Simulation summary

Within r2SCAN, HfPdSb (space group No. 62) is found to have a cell volume per atom of 19.3 Å³ per atom.

BeUN2 (space group No. 63) was studied in r2SCAN, where its cell volume per atom equals 10.6 Å³ per atom.

Rb6K2Pd3Sb8 (space group No. 12) was studied in r2SCAN+rVV10, where its cell volume per atom equals 35.2 Å³ per atom.

Within r2SCAN+rVV10, LaZnI (space group P-3m1) is found to have a cell volume per atom of 32.3 Å³ per atom.

strontium metavanadate (space group No. 36) (spin-unpolarized) was studied in r2SCAN+rVV10, where its cell volume per atom equals 15.0 Å³ per atom. Experimentally, SrV2O6 (Pnma) has a volume of 12.49 Å³/atom (diffraction).

Ca2BN5 (space group R-3m) was studied in PBE, where its cell volume per atom equals 15.8 Å³ per atom.

Ag2Mg2TeO6 (space group No. 12) was studied in r2SCAN, where its cell volume per atom equals 13.8 Å³ per atom.

Within HSE06, Lu3ZnGa3Si2O14 (space group No. 150) is found to have a cell volume per atom of 11.6 Å³ per atom.